Computed values

* Si4C3Ge [Cm], (010) surface, 6.4 Å film: DFT (PBEsol) (remark: doubtful: it includes the strain energy of another functional's geometry) specific surface energy 1.14 J/m²
* cotunnite HfO2 [Pnma], (001) surface, 13.0 Å film: r2SCAN meta-GGA avg. NN distance rNN 2.060 Å, distance between the top and bottom atomic planes of the slab 12.99 Å, minimum interatomic distance 1.973 Å
* AgCu2Al [P3m1]: r2SCAN meta-GGA N(E) within ~0.4 eV of EF 0.297 states/eV per atom
* VWGe₂Si₂ (010) surface [Cmmm, no. 65], slab thickness = 12.0 Å: WC E_vac − EF 4.41 eV
* GaAl₃N₃P [P3m1, no. 156]: DFT (PBE) E_f -0.75 eV atom⁻¹
* NaCu4Sb2 [R-3m], (11-20) surface, 8.6 Å film: r2SCAN meta-GGA (remark: doubtful: it includes the strain energy of another functional's geometry) specific surface energy 0.72 J/m²
* TiNiAl₂ [I4/mmm, no. 139]: r2SCAN meta-GGA net magnetic moment μ 0.49 μ_B/atom
* NaAlSi [P4/nmm, no. 129], neutral Na-on-Al antisite, supercell size: 24 atoms: rSCAN N(E) within ~0.4 eV of EF 0.204 states/eV per atom
* Au₂AgSn [Cmcm, no. 63]: r²SCAN+D3(BJ) N(E) within ~0.2 eV of EF 0.272 states/eV per atom
* insizwaite (PtBi₂), neutral Bi vacancy defect, 24-atom supercell, Bi-rich conditions: RPBE (remark: doubtful: it includes the strain energy of another functional's geometry) formation energy E_f 1.28 eV
* AuCu (100) surface [Pmmn, no. 59], slab thickness = 8.4 Å: DFT (PBE) calculated VBM–CBM gap 0.00 eV
* PtPdSi2 [P21/m]: PET-OMat-S (machine-learned potential) atomic volume 15.2 A^3/atom
* Ag2CeAs2 [P-3m1]: DFT (PBE) cell length a 4.350 Å, lattice parameter c 6.830 Å, mass per unit volume 7.502 g cm⁻³, avg. NN distance rNN 2.745 Å, minimum interatomic distance 2.693 Å
* PtGe₂ (010) surface [Pnnm, no. 58], slab thickness = 12.4 Å: DFT (PBEsol) calculated VBM–CBM gap 0.00 eV [expt.: bulk PtGe2 (Pnnm): band gap 0 eV (metallic, no gap)]
* W₃MoSe₄Te₄ [Pmm2, no. 25], Bi replacing Te (next to 1 Mo and 2 W), 25% Bi doping: r²SCAN0 calculated HOMO-LUMO energy gap ΔEHL 0.000 eV
* TiNbN2 [P3m1]: DFT (PBE) frequency of the lowest Γ-point optical mode (negative values denote imaginary frequencies) 136.5 cm^-1
* ZrSi₂N₄ [Pm, no. 6]: DFT (PBEsol) calculated widest DOS gap near the Fermi level EF 2.069 eV, calculated HOMO-LUMO energy gap ΔEHL 2.069 eV
* ordered Mo₀.₅W₀.₅Te₂, freestanding sheet: DFT-LDA ionization potential 5.07 eV
* WGe₂ (110) surface [I4/mmm, no. 139], slab thickness = 14.0 Å: DFT-LDA (remark: doubtful: it includes the strain energy of another functional's geometry) specific surface energy 2.04 J/m²
* GaAlPSb [R3m]: DFT (PBEsol) (remark: doubtful) N(E) within ~0.2 eV of EF 0.038 states/eV per atom
* SrSiN₂ (010) surface [P2₁/c, no. 14], slab thickness = 7.3 Å: DFT (PBE) (remark: doubtful: it includes the strain energy of another functional's geometry) specific surface energy 1.46 J/m²
* γ-GaSe, freestanding sheet, 1 ML: r²SCAN+rVV10 E_vac − E_CBM 3.65 eV [expt.: GaSe (phase not stated): electron affinity 3.35 eV]
* Sn₂GeSiO₈ (010) surface [Cmm2, no. 35], slab thickness = 9.6 Å: RPBE ionization potential 6.91 eV
* Na₄AgCl₅ [Immm, no. 71], S replacing Cl (site 2 of 3), site fraction 1/15: DFT (PBE) net spin magnetization integrated over the cell 1 Bohr magnetons, highest spin moment of any atom 0.208 Bohr magnetons
* PbSb2O6-type SrSb₂O₆: DFT (PBEsol) calculated widest DOS gap near the Fermi level EF 2.626 eV, calculated HOMO-LUMO energy gap ΔEHL 2.626 eV [expt.: band gap 5.0 eV (powder, optical)]
* Sc₂AlN₃ (10-10) surface [P-3m1, no. 164], slab thickness = 8.1 Å: DFT-LDA E_vac − E_CBM 3.53 eV
* HgPBr [Cm, no. 8], freestanding sheet, 1 ML: PBE+D3(BJ) (remark: doubtful) E_vac − EF 3.41 eV
* SnO₂ (0001) surface [P3₂21, no. 154], slab thickness = 8.3 Å: DFT (PBEsol) specific surface energy 0.53 J/m²
* GdTh2Fe9 [R3m]: PET-OMat-S (machine-learned potential) polycrystalline transverse sound velocity 1.779 km/s, θD from elastic constants 238.2 K
* Re₂C (10-10) surface [P6₃/mmc, no. 194], slab thickness = 9.9 Å: r2SCAN meta-GGA N(E) within ~0.2 eV of EF 0.431 states/eV per atom
* HfTiV2O8 [C222]: DFT (PBEsol) average nearest-neighbor distance around Hf (CN = 6) 2.046 Å
* Pb₃SnO₄ [Pm, no. 6], freestanding sheet, 1 ML: DFT-LDA (remark: doubtful) ionization potential 5.09 eV